First-principles data

[HSE] CaMg₂VO₄ in Cmmm, orthorhombic (remark: not the ground state): volume per atom = 10.7 Å^3/atom
[optB88-vdW] LaPd₂Ga in R3̄m, rhombohedral: volume per atom = 21.2 Å^3/atom
[GGA-PBEsol] ZrNi₂Cu₃ in P6/mmm, hexagonal: volume per atom = 12.9 Å^3/atom
[GGA-PBEsol] Li₄SrSb₂ in R3̄m, rhombohedral: volume per atom = 22.5 Å^3/atom
[r²SCAN+SOC] Y₄Rh₄Pb₃Si in I4mm, tetragonal: volume per atom = 22.1 Å^3/atom
[PET-MAD-S 1.6 (machine-learned potential)] Rb₂NaInF₆ in I4/m, tetragonal, biaxially strained by +2.4% in the (110) plane: volume per atom = 16.8 Å^3/atom
[HSE] Cd2BeS2Te in P3m1: volume per atom = 24.6 Å^3/atom
[GGA-PBEsol] CaLaRhPt in Amm2: volume per atom = 22.5 Å^3/atom
[GGA-PBEsol] 4H-SiC in P63mc, +3% biaxial strain in the (10-10) plane: volume per atom = 10.9 Å^3/atom [measured: unstrained SiC (R3m): volume = 10.36 Å³/atom (diffraction)]
[PET-OMat-S (machine-learned potential)] rock salt MgSe in Fm3̄m, cubic, -1% axial strain in the [111] direction: volume per atom = 20.8 Å^3/atom
[rVV10] In2TiH6 in C2/m: volume per atom = 11.1 Å^3/atom
[HSE] MgZnSi2Sb3P in P1: volume per atom = 26.3 Å^3/atom